formula  symmetry  case  method  remark  result  measured
YSc2GaN4  Cm, no. 8  at a pressure of 12 GPa  DFT (PBEsol)  -  lattice constant a 10.29 Å; lattice constant b 3.133 Å; lattice constant c 5.531 Å; density 5.736 g/cm³; mean distance to the nearest neighbour 2.143 Å; shortest distance from Sc to its first shell of neighbours 2.126 Å  -
Ti6VC2N5  R3m, no. 160  +1% (0001) biaxial strain  DFT (PBEsol)  -  lattice constant a 3.012 Å; lattice constant c 50.65 Å; density 5.410 g/cm³; mean distance to the nearest neighbour 2.102 Å; shortest distance from V to its first shell of neighbours 2.061 Å; longest distance from V to its first shell of neighbours 2.102 Å  -
PtNi2  I4/mmm, no. 139  -  DFT (PBE)  -  lattice constant a 2.682 Å; lattice constant c 10.55 Å; density 13.68 g/cm³; mean distance to the nearest neighbour 2.531 Å  -
Sr3Cr2MnO9  P6_3/mmc, no. 194  -  PBE+U  -  lattice constant a 5.510 Å; lattice constant c 13.66 Å  -
Mn6In2CN  P4/mmm, no. 123  -0.5% (001) biaxial strain  DFT (PBEsol)  -  lattice constant a 3.820 Å; lattice constant c 7.704 Å; density 8.644 g/cm³; mean distance to the nearest neighbour 2.066 Å; shortest distance from C to its first shell of neighbours 1.910 Å; longest distance from C to its first shell of neighbours 1.951 Å  -
ordered In0.8Ga0.2Sb  R3m, no. 160  at a pressure of 3 GPa  DFT (PBE)  -  lattice constant a 4.531 Å; lattice constant c 55.57 Å; density 5.737 g/cm³; mean distance to the nearest neighbour 2.756 Å; shortest distance from Sb to its first shell of neighbours 2.646 Å; longest distance from Sb to its first shell of neighbours 2.811 Å  -
ordered Sr0.5Ca0.5TiO3  P4/mmm, no. 123  at a pressure of 8 GPa  DFT (PBEsol)  -  lattice constant a 3.824 Å; lattice constant c 7.644 Å; density 4.744 g/cm³; mean distance to the nearest neighbour 2.063 Å  -
Ba3HfZr2O9  Cmmm, no. 65  +0.5% (001) biaxial strain  DFT (PBE)  -  lattice constant a 6.004 Å; lattice constant b 18.01 Å; lattice constant c 4.213 Å; density 6.683 g/cm³; mean distance to the nearest neighbour 2.286 Å; shortest distance from O to its first shell of neighbours 2.106 Å  -
21R-SiC  -  uniaxially strained by +1.5% along [1-100]  DFT (PBEsol)  -  lattice constant a 3.113 Å; lattice constant c 52.83 Å; density 3.182 g/cm³; mean distance to the nearest neighbour 1.891 Å; shortest distance from Si to its first shell of neighbours 1.890 Å; longest distance from Si to its first shell of neighbours 1.904 Å  unstrained SiC (21R (ccchcch stacking), R3m): a = 3.073, c = 52.78 Å (hexagonal axes); unstrained SiC (hexagonal, P63mc): density 3.2 g/cm³ (300 K)
ordered PbZr0.5Ti0.5O3  Pmm2, no. 25  -  DFT (PBE)  -  lattice constant a 4.022 Å; lattice constant b 7.965 Å; lattice constant c 4.501 Å; density 7.479 g/cm³; mean distance to the nearest neighbour 2.039 Å  -
PtCoNi2Si4  Pm  -0.8% uniaxial strain along [010]  DFT (PBEsol)  -  lattice constant a 5.219 Å; lattice constant b 3.331 Å; lattice constant c 5.738 Å; density 8.051 g/cm³; mean distance to the nearest neighbour 2.287 Å; shortest distance from Si to its first shell of neighbours 2.226 Å  -
In4Ga2P3As3  Cm, no. 8  -0.5% (001) biaxial strain  DFT (PBEsol)  -  lattice constant a 17.95 Å; lattice constant b 4.106 Å; lattice constant c 8.251 Å; density 5.138 g/cm³; mean distance to the nearest neighbour 2.488 Å; shortest distance from In to its first shell of neighbours 2.525 Å  -
SrAg2ZrSn2  R3m, no. 160  -0.8% (0001) biaxial strain  DFT (PBEsol)  -  lattice constant a 4.595 Å; lattice constant c 24.30 Å; density 7.086 g/cm³; mean distance to the nearest neighbour 2.796 Å; shortest distance from Sr to its first shell of neighbours 2.977 Å; longest distance from Sr to its first shell of neighbours 3.505 Å  -
LiAg2H6  P321  -  DFT (PBEsol)  -  lattice constant a 4.623 Å; lattice constant c 4.320 Å; density 4.749 g/cm³; mean distance to the nearest neighbour 1.823 Å; shortest distance from H to its first shell of neighbours 1.802 Å; longest distance from H to its first shell of neighbours 1.971 Å  -
DyLaNi2C4  Amm2, no. 38  +1.2% (001) biaxial strain  DFT (PBEsol)  -  lattice constant a 7.581 Å; lattice constant b 4.563 Å; lattice constant c 5.916 Å; density 7.575 g/cm³; mean distance to the nearest neighbour 1.840 Å; shortest distance from Ni to its first shell of neighbours 1.940 Å  -
YNi2B2C  I4/mmm, no. 139  -  DFT (PBEsol)  -  lattice constant a 3.506 Å; lattice constant c 10.31 Å; density 6.290 g/cm³; mean distance to the nearest neighbour 1.847 Å; shortest distance from Ni to its first shell of neighbours 2.061 Å; longest distance from Ni to its first shell of neighbours 2.061 Å  a = 3.533 Å (diffraction)
W3ZrS4Se4  P-6m2, no. 187  +2.4% (0001) biaxial strain  PBE+D3(BJ)  -  lattice constant a 3.357 Å; lattice constant c 24.79 Å; density 7.462 g/cm³; mean distance to the nearest neighbour 2.525 Å; shortest distance from W to its first shell of neighbours 2.455 Å; longest distance from W to its first shell of neighbours 2.550 Å  -
InGa3Se3S  P3m1  -  PBE+D3(BJ)  -  lattice constant a 3.794 Å; lattice constant c 16.04 Å; density 4.925 g/cm³; mean distance to the nearest neighbour 2.481 Å; shortest distance from Ga to its first shell of neighbours 2.445 Å; longest distance from Ga to its first shell of neighbours 2.624 Å  -
ordered InP0.25As0.75  R3m, no. 160  +3% (0001) biaxial strain  DFT (PBEsol)  -  lattice constant a 4.398 Å; lattice constant c 41.09 Å; density 5.176 g/cm³; mean distance to the nearest neighbour 2.620 Å; shortest distance from In to its first shell of neighbours 2.557 Å; longest distance from In to its first shell of neighbours 2.671 Å  -
AlBN2  R3m, no. 160  +1% (0001) biaxial strain  DFT (PBEsol)  -  lattice constant a 2.875 Å; lattice constant c 13.97 Å; density 3.277 g/cm³; mean distance to the nearest neighbour 1.648 Å; shortest distance from B to its first shell of neighbours 1.518 Å; longest distance from B to its first shell of neighbours 1.518 Å  -
orthorhombic ZnSiN2  -  uniaxially strained by -1% along [010]  DFT (PBEsol)  -  lattice constant a 5.258 Å; lattice constant b 6.179 Å; lattice constant c 5.038 Å; density 4.930 g/cm³; mean distance to the nearest neighbour 1.811 Å; shortest distance from N to its first shell of neighbours 1.739 Å  ZnSiN2 (Pna21): a = 5.246, b = 6.28, c = 5.022 Å (powder XRD, on the paper's own axes)
rutile MnF2  -  -  DFT (PBEsol)  not the ground state  lattice constant a 4.892 Å; lattice constant c 3.317 Å; density 3.889 g/cm³; mean distance to the nearest neighbour 2.112 Å; shortest distance from F to its first shell of neighbours 2.112 Å; longest distance from F to its first shell of neighbours 2.136 Å  a = 4.873, c = 3.31 Å (rutile), density 3.98 g/cm³ (given as specific gravity)
Si5GeN8  Pm  -0.8% biaxial strain in the (100) plane  DFT (PBEsol)  -  lattice constant a 7.698 Å; lattice constant b 2.916 Å; lattice constant c 7.639 Å; density 3.615 g/cm³; mean distance to the nearest neighbour 1.737 Å; shortest distance from Ge to its first shell of neighbours 1.792 Å  -
ordered Hf0.25Ti0.75O2  P2, no. 3  +3% (001) biaxial strain  DFT (r2SCAN)  -  lattice constant a 4.780 Å; lattice constant b 5.733 Å; lattice constant c 4.857 Å; density 5.616 g/cm³; mean distance to the nearest neighbour 1.907 Å; shortest distance from O to its first shell of neighbours 1.869 Å  -
ordered Mg0.5Zn0.5O  P3m1, no. 156  uniaxially strained by -3% along [0001]  DFT (PBE)  -  lattice constant a 3.331 Å; lattice constant c 5.052 Å; density 4.162 g/cm³; mean distance to the nearest neighbour 1.992 Å; shortest distance from O to its first shell of neighbours 1.984 Å; longest distance from O to its first shell of neighbours 2.006 Å  -
Ag6SiMoO8  R3  -  DFT (PBE)  -  lattice constant a 9.316 Å; lattice constant c 10.10 Å; density 5.902 g/cm³; mean distance to the nearest neighbour 1.895 Å  -
HfMoPt8  P-1, no. 2  uniaxially strained by -1.2% along [001]  DFT (PBEsol)  -  lattice constant a 4.851 Å; lattice constant b 4.849 Å; lattice constant c 7.274 Å; density 19.94 g/cm³; mean distance to the nearest neighbour 2.730 Å; shortest distance from Mo to its first shell of neighbours 2.735 Å  -
Nb3WC2  Cm, no. 8  -  DFT (PBEsol)  -  lattice constant a 11.06 Å; lattice constant b 3.092 Å; lattice constant c 5.361 Å; density 10.07 g/cm³; mean distance to the nearest neighbour 2.146 Å; β of the conventional cell 118.9 °  -
PtPdSe2S2  P-1, no. 2  uniaxially strained by -3% along [001]  rev-vdW-DF2  -  lattice constant a 5.623 Å; lattice constant b 5.728 Å; lattice constant c 7.685 Å; density 7.031 g/cm³; mean distance to the nearest neighbour 2.311 Å; shortest distance from S to its first shell of neighbours 2.129 Å  -
Hf2TiMoN4  R3m, no. 160  -  DFT (PBE)  -  lattice constant a 3.134 Å; lattice constant c 30.43 Å; density 10.72 g/cm³; mean distance to the nearest neighbour 2.193 Å; shortest distance from Mo to its first shell of neighbours 2.196 Å; longest distance from Mo to its first shell of neighbours 2.219 Å  -
SnSi11  P3m1, no. 156  -  DFT (r2SCAN)  -  lattice constant a 3.890 Å; lattice constant c 19.38 Å; density 2.797 g/cm³; mean distance to the nearest neighbour 2.378 Å; shortest distance from Si to its first shell of neighbours 2.346 Å; longest distance from Si to its first shell of neighbours 2.592 Å  -
MoP  P-6m2  -0.8% uniaxial strain along [0001]  DFT (PBEsol)  -  lattice constant a 3.217 Å; lattice constant c 3.147 Å; density 7.470 g/cm³; mean distance to the nearest neighbour 2.434 Å; shortest distance from P to its first shell of neighbours 2.434 Å; longest distance from P to its first shell of neighbours 2.434 Å  unstrained MoP (P-6m2): a = 3.22, c = 3.19 Å; unstrained MoP (hexagonal, P-6m2): density 7.34 g/cm³ (298 K)